Crystal; Space group; Case; Functional; Remark; Result; experiment
monoclinic MgP₂TiSe₆; C2, no. 5; -; LDA; not the ground state; magnetic moment 0.08 μB per atom; -
trigonal Se; P3121; -; rev-vdW-DF2; -; mean atomic volume 25.6 Å3/atom; volume 27.10 Å³/atom (diffraction)
WMoS2Te2; P-6m2; -; PET-OMAD-S+D3(BJ) (machine-learned potential); -; mean atomic volume 19.3 Å3/atom; -
BaSrHf2O6; Fm-3m; -; SevenNet-0 (machine-learned potential); -; incompressibility 165 GPa; -
tetragonal LuBa₂Cu₃O₆; P4/mmm, no. 123; -; r²SCAN; -; mean atomic volume 14.6 Å3/atom; volume 14.55 Å³/atom (diffraction)
orthorhombic ordered Si₀.₁Ge₀.₉; Imm2, no. 44; -; LDA; -; mean atomic volume 22.3 Å3/atom; -
monoclinic TaNb₂N₃; Cm, no. 8; -; revTPSS; -; N(E) within ~0.2 eV of EF 0.073 states/eV per atom; -
orthorhombic ordered Ga₀.₂₅In₀.₇₅As; Pmm2, no. 25; -; PBEsol; doubtful; θD from elastic constants 246.2 K; -
rutile TiO2; P42/mnm; -3% biaxial strain in the (100) plane; PBE; without LO-TO splitting; highest-frequency Γ mode without LO–TO splitting 787 cm^-1; unstrained TiO2 (rutile, P42/mnm): highest zone-centre phonon 826 cm⁻¹ (B2g, highest Raman-active mode)
rhombohedral KO₃Br; R3m, no. 160; -; GW (G₀W₀@PBE); -; computed electronic band gap 6.60 eV; -
SbVSe₄; -; 2D sheet; HSEsol; -; maximum local spin moment 1.679 μ_B; -
rhombohedral ordered NbSTe₀.₅Se₀.₅; R3m, no. 160; +0.75% biaxial strain in the (0001) plane; PBE+D3(BJ); -; (0001) out-of-plane strain -0.172 %; -
As (arsenic); -; 2D sheet; PBE+D4; -; E_vac − E_VBM 4.09 eV; -
monoclinic CdHfSi₂O₇; C2, no. 5; -2.4% biaxial strain in the (100) plane; HSE06@PBE; -; computed electronic band gap 5.48 eV; -
monoclinic Fe₃NiBi₈O₁₆; C2, no. 5; -; PBE+U; -; formation energy per atom -1.54 eV atom⁻¹; -
orthorhombic VSnO₄; Cmmm, no. 65; -; PBEsol; -; "length of lattice vector a 6.498 angstrom; unit-cell edge length b 6.530 angstrom; lattice parameter c 3.100 angstrom; crystal density 5.899 g cm⁻³; mean nearest-neighbour distance 1.942 angstrom; minimum first-shell distance around Sn 2.061 angstrom"; -